{"compound": "Re₃Co", "system": "film, in (10-10) orientation,, about 9 Å thick, with W for the outermost Re", "method": "DFT (LDA)", "work function [eV]": 4.79}
{"compound": "(100) anti-rutile Ti₂N surface", "system": "12.4 Å film", "method": "DFT (PBE)", "work function [eV]": 3.29}
{"compound": "(100) TaRuO₄ surface", "space_group": "Cmmm", "system": "9.6 Å film", "method": "DFT (PBE)", "work function [eV]": 4.55}
{"compound": "(100) Ti₂BC surface", "space_group": "P2₁/m", "system": "4.4 Å film", "method": "rev-vdW-DF2", "work function [eV]": 3.47}
{"compound": "(10-10) TaN surface", "space_group": "P6₃/mmc", "system": "5.1 Å film", "method": "DFT (PBE)", "work function [eV]": 4.42, "experimental value": "TaN (phase not stated): work function 4.3 eV (film, approximate, gate metal)"}
{"compound": "(110) SnS₂ surface", "space_group": "Pa-3", "system": "6.8 Å film", "method": "optB88-vdW", "work function [eV]": 5.33, "experimental value": "SnS2 (P-3m1): work function 4.81 eV (XPS secondary-electron cut-off)"}
{"compound": "Zr2Fe", "space_group": "I4/mcm", "system": "(101) surface, 4.2 Å film", "method": "DFT (PBEsol)", "work function [eV]": 3.67}
{"compound": "Mo₄ReS₁₀", "space_group": "Cm", "system": "free-standing 2D crystal, 2 layers", "method": "PBE+D3(BJ)", "work function [eV]": 4.23}
{"compound": "VTeSe", "space_group": "P3m1", "system": "sheet, 3 layers", "method": "PBE+D3(BJ)", "remark": "doubtful", "work function [eV]": 5.00}
{"compound": "(111) W surface", "space_group": "Pm-3n", "system": "5.5 Å film", "method": "DFT (r2SCAN)", "work function [eV]": 4.37, "experimental value": "W (Im-3m): work function 4.47 eV (single crystal, (111) face, clean surface)"}
{"compound": "(110) MnFe surface", "space_group": "P4/mmm", "system": "8.6 Å film", "method": "DFT (PBE)", "remark": "doubtful", "work function [eV]": 4.76}
{"compound": "Co", "space_group": "Fm-3m", "system": "(111) surface, 8.1 Å film", "method": "DFT (PBE)", "work function [eV]": 4.99, "experimental value": "Co (fcc, Fm-3m): work function 5 eV"}
{"compound": "(11-20) HfZr surface", "space_group": "P-6m2", "system": "12.9 Å film", "method": "DFT (PBE)", "work function [eV]": 3.11}
{"compound": "BN", "system": "film, in (110) orientation,, about 9 Å thick, with Ga for the outermost B", "method": "DFT (LDA)", "work function [eV]": 3.40}
{"compound": "(001) NaCl-type ThN surface", "system": "12.8 Å film", "method": "r2SCAN+rVV10", "work function [eV]": 2.42, "experimental value": "ThN (Fm-3m): work function 3.1 eV"}
{"compound": "(010) HfZrSi₂ surface", "space_group": "P2₁/m", "system": "7.6 Å film", "method": "WC", "work function [eV]": 3.64}
{"compound": "ZrSiTe", "space_group": "P4/nmm", "system": "free-standing 2D crystal, 1 layer", "method": "r2SCAN+rVV10", "remark": "doubtful", "work function [eV]": 4.89}
{"compound": "TiTaSi₄", "system": "film, in (110) orientation,, about 8 Å thick (on the ordered crystal's own axes)", "method": "DFT (LDA)", "work function [eV]": 4.46}
{"compound": "(001) rock-salt ScP surface", "space_group": "Fm-3m", "system": "10.5 Å film", "method": "rSCAN", "work function [eV]": 4.48}
{"compound": "rutile VO2", "space_group": "P42/mnm", "system": "(100) surface, 9.1 Å film", "method": "vdW-DF2", "work function [eV]": 5.95, "experimental value": "VO2 (P21/c): work function 4.81 eV"}
{"compound": "Mn", "space_group": "P4132", "system": "(001) surface, 4.4 Å film", "method": "DFT (LDA)", "remark": "doubtful", "work function [eV]": 4.77, "experimental value": "Mn (I-43m): work function 3.83 eV (recommended value)"}
{"compound": "(11-20) In₂AlP₂Sb surface", "space_group": "P-3m1", "system": "3.8 Å film", "method": "DFT (PBEsol)", "work function [eV]": 4.70}
{"compound": "HfSnS₂Se₂", "space_group": "Pm", "system": "free-standing 2D crystal, 2 layers", "method": "DFT (LDA)", "remark": "doubtful", "work function [eV]": 6.17}
{"compound": "(10-11) NiAl surface", "space_group": "P6/mmm", "system": "4.8 Å film", "method": "DFT (PBE)", "work function [eV]": 3.93, "experimental value": "NiAl (CsCl structure (B2), Pm-3m): work function 4.81 eV ((110) face, photoemission low-energy cutoff)"}